{"formula": "SrNiAl2", "sg": "Cmcm", "xc": "r2SCAN", "lattice constant a [Å]": 4.106, "lattice constant b [Å]": 11.36, "lattice constant c [Å]": 7.154, "ρ [g/cm3]": 3.987, "mean nearest-neighbour (NN) spacing [Å]": 2.602, "shortest interatomic distance [Å]": 2.463}
{"formula": "monoclinic ZrF4 (zirconium tetrafluoride)", "sg": "No. 14", "case": "(001)-oriented surface, 3.8 Å film", "xc": "HSE06", "computed Eg^dir [eV]": 7.092}
{"formula": "Fe7Co", "sg": "I4/mmm", "xc": "MEAM (force field)", "volume [Å3/atom]": 11.7}
{"formula": "hexagonal BaSr2Ag6", "sg": "No. 191", "case": "(10-10)-oriented surface, 7.1 Å film", "xc": "HSE06", "density of states N(E) averaged over approximately EF ± 0.2 eV [states/eV per atom]": 0.300}
{"formula": "cubic VPt3", "sg": "No. 221", "xc": "PBEsol", "volume [Å3/atom]": 14.5, "experiment": "volume = 14.59 Å³/atom (diffraction)"}
{"formula": "orthorhombic Sr2Pt4Ga3Bi", "sg": "No. 21", "case": "Zn(Ga) defect (4-fold site), 1 in 9", "xc": "HSE06", "substitution energy E_sub [eV]": 0.14}
{"formula": "trigonal Ag4CuIn3", "sg": "No. 156", "case": "(11-20)-oriented surface, 7.7 Å film", "xc": "HSE12s", "remark": "doubtful", "density of states N(E) averaged over approximately EF ± 0.2 eV [states/eV per atom]": 0.330}
{"formula": "Mn2Fe2CoPd2Ni", "sg": "Fmmm", "xc": "HISS", "maximum spin magnetic moment on a single atom [μB]": 4.188}
{"formula": "triclinic Ag3MnP2O8", "sg": "No. 2", "case": "neutral V(Ag) defect (5-fold site), 42-atom cell", "xc": "HSE06", "mean radial displacement of the defect's first coordination shell (positive outward) [Å]": 0.181, "maximum host-atom displacement Δr_max [Å]": 0.377}
{"formula": "rhombohedral Ca4Ni", "sg": "No. 166", "case": "Co(Ni) defect, 1 in 7", "xc": "HSE12s", "density of states N(E) averaged over approximately EF ± 0.4 eV [states/eV per atom]": 0.616}
{"formula": "CsZn4P2As", "sg": "P4/mmm", "case": "neutral P vacancy, 32-atom cell", "xc": "HSE06", "computed energy separation between the highest filled and lowest empty states [eV]": 0.000, "maximum spin magnetic moment on a single atom [μB]": 0.068}
{"formula": "orthorhombic Zr2TiN", "sg": "No. 71", "case": "(100)-oriented surface, 9.9 Å film", "xc": "r2SCAN", "workfunction [eV]": 2.80}